Computed values

Task: estimate the PBEsol result for monoclinic aluminum orthotantalate (space group P21).
Answer: atomic volume 9.8 A^3/atom
In the lab, AlTaO4 (C2/m) shows a volume of 11.73 Å³/atom (diffraction).

Task: estimate the PBE+U result for tetragonal Sr2TiSnO6 (space group P4/mmm).
Answer: atomic volume 13.1 A^3/atom

Q: What does PBEsol give for a two-dimensional structure of ordered In0.5Ga0.5S (in-plane strain: +1%, biaxial)?
A: The effective mass of electrons is 0.21 m0.

Task: estimate the PBEsol result for monoclinic HfZr4VN6 (space group Pm).
Answer: average DOS within approximately ±0.4 eV of the Fermi level 0.401 states/eV per atom, DOS spin polarization near E_F 8.87 % and maximum atom-resolved spin moment 0.859 Bohr magnetons

Q: What does SevenNet-l3i5 (machine-learned potential) give for hexagonal K5AgTe3 (space group P-62m) (remark: without LO-TO splitting)?
A: The highest Γ-point phonon frequency is 131 cm-1.

Q: What does LAK give for L21 MnCo2Sb?
A: The net magnetic moment μ is 1.50 μB/atom.

Task: estimate the PET-OMAD-S (machine-learned potential) result for delafossite PtCoO2 (biaxially strained by +0.75% in the (11-20) plane).
Answer: atomic volume 10.2 A^3/atom

Q: What does PBEsol give for cubic Bi2Os2O7 (space group Fd-3m) (biaxially strained by +1.5% in the (001) plane)?
A: The atomic volume is 12.8 A^3/atom.